Task: estimate the DFT (PBEsol) result for delta-WN (+0.5% uniaxial strain parallel to [1-100]).
Answer: volume 10 Å³/atom
Measurements on unstrained WN (P-6m2) find a volume of 10.23 Å³/atom (diffraction).

Q: What does hybrid DFT (HSE06) give for CaBi2SnO6 in R-3 (under biaxial strain of +1.5% in the (0001) plane)?
A: The computed band gap is 4.1 eV.

Task: estimate the DFT (PBEsol) result for Zn2AsI in R3m (under biaxial strain of +1% in the (0001) plane).
Answer: strain normal to the (0001) plane -0.588 %

Q: What does PBEsol+D3 give for CaBaO4 in P21/c (remark: doubtful)?
A: The hole mass (harmonic mean over directions) is 1.118 m_e.

Task: estimate the DFT (LDA) result for WMo3N4 in P-6m2.
Answer: elastic constant C33 833.5 GPa, elastic constant C44 252.0 GPa, Poisson's ratio (Hill average) 0.252, longitudinal speed of sound in a polycrystal 8.026 km/s, transverse speed of sound in a polycrystal 4.623 km/s and elastic Debye temperature 715.4 K

Q: What does DFT (PBE) give for Mg6S3Se2Te in P3m1?
A: The energy of formation is -1.2 eV/atom.

Q: What does PBE+U give for CsKMnF6 in F-43m (remark: doubtful)?
A: The hole mass (harmonic mean over directions) is 6.609 m_e.

Task: estimate the PET-OMat-S+D3(BJ) (machine-learned potential) result for In3Se2S in Cm.
Answer: volume 28 Å³/atom